When the N_O defect (site 1 of 2) in ordered Ge₀.₅Si₀.₅O₂ (C222₁, no. 20) (12.5% N) is calculated with PBE, the unit-cell parameter a is 7.320 angstrom, the lattice parameter b is 7.203 angstrom, the c lattice constant is 7.114 angstrom, the avg. dopant–NN distance (2 neighbors) is 1.774 angstrom and the relative variation of the volume per atom is 2.116 %.
When a 2D sheet of InS is calculated with PBEsol, the unit-cell parameter a is 3.880 angstrom, the lattice parameter b is 5.804 angstrom, the mean distance to the closest neighbouring atom is 2.521 angstrom, the vertical height h between the lowest and highest atoms is 3.113 angstrom and the average nearest-neighbor distance around S (CN = 3) is 2.538 angstrom.
When B20 FeSi is calculated with PBE, the unit-cell parameter a is 4.448 angstrom, the D_calc is 6.336 g/cm³, the mean distance to the closest neighbouring atom is 2.277 angstrom and the smallest interatomic separation is 2.277 angstrom. In experiments on it, a = 4.488 Å (cubic B20 (FeSi type), powder X-ray diffraction with Rietveld refinement) and the density is 6.1 g/cm³ (cubic, 298 K).
We ran r²SCAN on Ti₂CN (Pmmn, no. 59) and found that its unit-cell parameter a is 3.023 angstrom, its lattice parameter b is 4.274 angstrom and its c lattice constant is 6.064 angstrom.
We ran r²SCAN on the W_Zr defect in C15 ZrV₂ (1 in 8) and found that its unit-cell parameter a is 7.292 angstrom, its avg. dopant–NN distance (16 neighbors) is 2.987 angstrom and its relative variation of the volume per atom is -1.766 %.
We ran PBEsol on KNaTe (F4̄3m, no. 216) and found that its unit-cell parameter a is 7.716 angstrom, its D_calc is 2.742 g/cm³, its mean distance to the closest neighbouring atom is 3.341 angstrom and its average nearest-neighbor distance around K (CN = 4) is 3.341 angstrom.
We ran rev-vdW-DF2 on Ta substituting for W in WMoO6 (Pm) (1 in 4) and found that its unit-cell parameter a is 3.864 angstrom, its lattice parameter b is 3.750 angstrom, its c lattice constant is 7.274 angstrom, its avg. dopant–NN distance (5 neighbors) is 1.950 angstrom and its relative variation of the volume per atom is 0.505 %.
We ran PBEsol on InGaAlSb₃ (P3m1, no. 156) and found that its unit-cell parameter a is 4.431 angstrom and its c lattice constant is 10.88 angstrom.
We ran PBE on NaMgAs (P4/nmm, no. 129) (under -2.4% of biaxial strain in the (001) plane) and found that its unit-cell parameter a is 4.313 angstrom and its c lattice constant is 7.281 angstrom. In the lab, unstrained NaMgAs (P4/nmm) shows a = 4.417, c = 7.13 Å (diffraction).
We ran PBE on CdZn₂O₃ (P3m1, no. 156) and found that its unit-cell parameter a is 3.376 angstrom and its c lattice constant is 16.74 angstrom.
When a 2D sheet of ordered As₂Se₁.₅S₁.₅ is calculated with PBE (remark: doubtful), the unit-cell parameter a is 4.545 angstrom.
When ZrSSe (P3m1, no. 156) is calculated with r2SCAN+D3(BJ), the unit-cell parameter a is 3.727 angstrom, the c lattice constant is 6.010 angstrom, the D_calc is 4.645 g/cm³, the mean distance to the closest neighbouring atom is 2.604 angstrom and the average spacing between adjacent layers is 6.010 angstrom.
We ran LDA on AgAuF₄ (I4/mcm, no. 140) and found that its unit-cell parameter a is 5.523 angstrom and its c lattice constant is 10.59 angstrom. Measurements on AgAuF4 (I4/mcm) find a = 5.791, c = 10.817 Å (diffraction).
When Ni substituting for Ru (next to 1 Pt and 11 Ru) in Ru5Pt (Pmmn) (5% Ni) is calculated with r²SCAN, the unit-cell parameter a is 2.717 angstrom, the lattice parameter b is 12.90 angstrom, the c lattice constant is 4.702 angstrom, the avg. dopant–NN distance (12 neighbors) is 2.676 angstrom and the relative variation of the volume per atom is -0.679 %.
We ran PBEsol on Mg substituting for Ga in calcite-type GaBO3 (R-3c) (1 in 8) and found that its unit-cell parameter a is 4.602 angstrom, its c lattice constant is 14.26 angstrom, its avg. dopant–NN distance (6 neighbors) is 2.077 angstrom and its relative variation of the volume per atom is 1.185 %.
We ran r²SCAN on CdHgSTe (P3m1) and found that its unit-cell parameter a is 4.414 angstrom, its c lattice constant is 14.42 angstrom, its D_calc is 6.453 g/cm³, its mean distance to the closest neighbouring atom is 2.651 angstrom and its average nearest-neighbor distance around Hg (CN = 4) is 2.748 angstrom.
We ran r²SCAN on the Al_Zn defect in ordered Zn₀.₂₅Cd₀.₇₅O (P4̄3m, no. 215) (1 in 4) and found that its unit-cell parameter a is 4.939 angstrom, its avg. dopant–NN distance (4 neighbors) is 1.790 angstrom and its relative variation of the volume per atom is -0.883 %.
When CuAl₃ (C2/m, no. 12) is calculated with PBEsol, the unit-cell parameter a is 4.873 angstrom, the lattice parameter b is 2.807 angstrom and the c lattice constant is 8.814 angstrom.
When ordered In₀.₅Ga₀.₅P₀.₅As₀.₅ (Pmm2, no. 25) is calculated with r²SCAN, the unit-cell parameter a is 4.063 angstrom, the lattice parameter b is 4.088 angstrom and the c lattice constant is 5.821 angstrom.
We ran PBE on a slab model of the (0001) surface of Ag (about 14 Å thick) and found that its unit-cell parameter a is 2.939 angstrom, its mean distance to the closest neighbouring atom is 2.923 angstrom and its vertical height h between the lowest and highest atoms is 11.91 angstrom.
When the O_N defect (site 2 of 6) in InAl₅N₆ (P3m1, no. 156) (16.7% O) is calculated with PBEsol, the unit-cell parameter a is 3.193 angstrom, the c lattice constant is 15.90 angstrom, the avg. dopant–NN distance (4 neighbors) is 1.919 angstrom and the relative variation of the volume per atom is 4.098 %.
We ran PBEsol on MnCr2O4 (I41md) and found that its unit-cell parameter a is 5.944 angstrom and its c lattice constant is 8.188 angstrom.
We ran r²SCAN on Si substituting for Ge in GeC7 (P-43m) (1 in 8) and found that its unit-cell parameter a is 3.847 angstrom, its avg. dopant–NN distance (4 neighbors) is 1.757 angstrom and its relative variation of the volume per atom is -0.518 %.
We ran PBEsol on Mg₃Ni₂₀B₆ (Fm3̄m, no. 225) and found that its unit-cell parameter a is 10.45 angstrom. Experiment gives it a = 10.569 Å (C6Cr23 type).
We ran PBEsol on ordered Sn₀.₂₅Si₀.₇₅ (Pmma, no. 51) and found that its unit-cell parameter a is 3.956 angstrom, its lattice parameter b is 8.128 angstrom, its c lattice constant is 5.709 angstrom, its D_calc is 3.672 g/cm³, its mean distance to the closest neighbouring atom is 2.416 angstrom and its shortest distance between non-H atoms is 2.360 angstrom.
We ran PBE on B1 ScN and found that its unit-cell parameter a is 4.510 angstrom. In experiments on it, a = 4.502 Å (rocksalt).
When CdBe₃SSe₃ (R3m, no. 160) is calculated with PBEsol, the unit-cell parameter a is 7.496 angstrom and the c lattice constant is 9.247 angstrom.
When ordered SnS₁.₂₅Te₀.₂₅Se₀.₅ (Cm, no. 8) is calculated with r²SCAN, the unit-cell parameter a is 13.05 angstrom, the lattice parameter b is 7.616 angstrom and the c lattice constant is 7.580 angstrom.
We ran r²SCAN on Te substituting for As in Be2GeSiAs4 (I-4) (1 in 16) and found that its unit-cell parameter a is 5.416 angstrom, its c lattice constant is 10.78 angstrom, its avg. dopant–NN distance (4 neighbors) is 2.539 angstrom and its relative variation of the volume per atom is 1.934 %.
We ran PBEsol on the O_F defect in griceite (LiF) (1 in 16) and found that its unit-cell parameter a is 4.014 angstrom, its avg. dopant–NN distance (6 neighbors) is 2.027 angstrom and its relative variation of the volume per atom is 0.855 %.
We ran PBEsol on Ba2CdAs2 (Cmc21) and found that its unit-cell parameter a is 4.556 angstrom, its lattice parameter b is 17.18 angstrom, its c lattice constant is 8.033 angstrom, its D_calc is 5.674 g/cm³, its mean distance to the closest neighbouring atom is 2.929 angstrom and its average nearest-neighbor distance around Cd (CN = 4) is 2.802 angstrom. Experiment gives it a = 4.592, b = 17.405, c = 8.053 Å (single crystal, single-crystal X-ray diffraction, on the paper's own axes).
When Sn2S3Se (P3m1) is calculated with PBE+D3(BJ), the unit-cell parameter a is 3.706 angstrom and the c lattice constant is 11.75 angstrom.